Calculations on ZnCu2CrN (No. 123) (-1.5% biaxial strain in the (001) plane) with HSE yield a calculated E_gap of 0.00 eV.

Calculations on NbAs (No. 109) (-2.25% uniaxial strain along [110]) with rVV10 yield a calculated E_gap of 0.00 eV. In the lab, unstrained NbAs (I41md) shows a band gap of 0 eV (a metal, no gap).

With GGA-PBEsol, we obtain for MoW3Nb (No. 42) (at 8 GPa) a volume of 15.5 Å³ per atom.

Calculations on PtSiCSn (No. 25) with GGA-PBEsol yield a reflectance R at λ = 589 nm of 57.87 %, an index of refraction n for 589 nm light of 2.198, a k at 589 nm of 3.262, an index of refraction n for 193 nm light of 1.803 and a k at 193 nm of 1.927.

Calculations on NbCdF6 (No. 225) (on the lattice of PbNbF6) with PET-MAD-S 1.6 (machine-learned potential) yield an elastic constant C11 of 12.47 GPa, an elastic constant C12 of -2.67 GPa and an elastic constant C44 of -2.50 GPa.

With r²SCAN, we obtain for TcLi2F6 (No. 164) a formation energy per atom of -2.53 eV/atom.

With DD-r2SCANH, we obtain for Ti2LaNaO6 (No. 146) a calculated E_gap of 4.05 eV.

With r²SCAN, we obtain for AuMgSb (No. 216) a density of electronic states g(E) within roughly 0.2 eV on either side of the Fermi level of 0.141 states/eV per atom.

With SevenNet-l3i5 (machine-learned potential), we obtain for BaYMn4P4 (P4/mmm) (remark: without LO-TO splitting) a top zone-centre optical mode of 376 cm-1.

Calculations on CrSiO3 (No. 51) (on the lattice of ZnSiO3) with SOGGA yield a mh* (harmonic average over directions) of 2.045 mₑ and a largest local spin magnetic moment μ_spin of 3.576 μB.

With HSE, we obtain for BaGeAs2O8 (C2/m) (+1.6% biaxial strain in the (001) plane) a strong optical absorption onset E_onset at 10 μm⁻¹ of 6.079 eV, a reflectance R at λ = 589 nm of 7.435 %, an index of refraction n for 589 nm light of 1.750, a k at 589 nm of 0.000, an index of refraction n for 193 nm light of 2.096 and a k at 193 nm of 0.243.

Calculations on MoSe2 (No. 205) with GGA-PBEsol yield an elastic constant C44 of 38.30 GPa, a largest local spin magnetic moment μ_spin of 1.536 μB, a Poisson's ratio from the Hill-averaged bulk and shear moduli of 0.301, a polycrystalline longitudinal sound velocity of 4.948 km s⁻¹, a transverse sound velocity vt of the polycrystalline aggregate of 2.639 km s⁻¹ and an elastic Debye temperature θD of 324.7 K.

With HSE06+BSE, we obtain for Mg4CaSrO6 (No. 12) (+0.5% biaxial strain in the (001) plane) a refractive index at 589 nm including excitonic effects of 1.933.

Calculations on MoV2Ge2 (No. 127) with PET-OMAD-S (machine-learned potential) yield an elastic constant C44 of 103.6 GPa, a Poisson's ratio from the Hill-averaged bulk and shear moduli of 0.322, a polycrystalline longitudinal sound velocity of 5.839 km s⁻¹, a transverse sound velocity vt of the polycrystalline aggregate of 2.994 km s⁻¹ and an elastic Debye temperature θD of 413.3 K.

With r²SCAN, we obtain for SnSc4Se3 (No. 65) (-2.25% biaxial strain in the (010) plane, other dimensions held) a density of electronic states g(E) within roughly 0.2 eV on either side of the Fermi level of 0.426 states/eV per atom and a ⟨σ∥⟩ (tension positive) of -5.443 GPa.

Calculations on HfPbO3 (No. 46) (+3% shear strain between [001] and [010]) with GGA-PBEsol yield a mh* (harmonic average over directions) of 1.347 mₑ, an elastic strain energy of 1.975 meV atom⁻¹ and a shear stress of 1.405 GPa.

With r2SCAN+D3(BJ), we obtain for Ru2La3Ge3 (No. 12) (-1% biaxial strain in the (010) plane) a volume of 22.8 Å³ per atom.

Calculations on C10H8 (No. 14) (at 1.5 GPa) with r2SCAN+rVV10 yield a volume of 8.2 Å³ per atom. Experimentally, C10H8 (P21/c) at ambient pressure has a volume of 9.51 Å³/atom (293 K, diffraction).

With r²SCAN, we obtain for 4H-Ge (+3% uniaxial strain along [0001]) a volume of 23.4 Å³ per atom. As measured, unstrained Ge (Fd-3m) has a volume of 22.63 Å³/atom (diffraction).

Calculations on Y4Au4SiGe3 (Cm) (-2.4% biaxial strain in the (010) plane) with HSE yield a volume of 20.0 Å³ per atom.

Calculations on TaPd2Ni (I4/mmm) with PET-OMat-S (machine-learned potential) yield a volume of 14.5 Å³ per atom.

Calculations on Sn2Ir2Mg (No. 164) with r²SCAN yield a volume of 18.8 Å³ per atom.

Calculations on SnAl2Te (No. 122) with TM yield an average electron effective mass of 0.36 mₑ.

With GGA-PBEsol, we obtain for OsMnCsO6 (No. 162) a volume of 16.3 Å³ per atom.

Calculations on Mg3SSeTe (Imm2) with MACE-MPA-0 (machine-learned potential) yield a formation energy per atom of -1.17 eV/atom.

With LDA+U, we obtain for GaTi4C2Se (No. 187) a volume of 13.4 Å³ per atom.

With r²SCAN, we obtain for TiCaF5 (No. 15) a net magnetization of 0.14 μ_B/atom.

With r²SCAN, we obtain for Ge2H12B2N2 (No. 14) a calculated lowest direct bandgap of 4.381 eV.

With PBEsol+DMFT, we obtain for Bi2FeF8 (No. 12) a maximum PM-phase persistent d-shell moment of 3.919 μB and a max. d-shell μ_inst of 3.929 μB.

Calculations on Hf4C3O (No. 166) with SevenNet-0 (machine-learned potential) yield a volume of 12.4 Å³ per atom.

With GGA-PBEsol, we obtain for CrCo (Pm-3m) (remark: doubtful) a bulk modulus of 243 GPa.

With r2SCAN0, we obtain for SiO2 (No. 9) (-0.75% biaxial strain in the (001) plane) a calculated E_gap of 8.54 eV. As measured, unstrained SiO2 (phase not stated) has a band gap of 9.0 eV (indirect).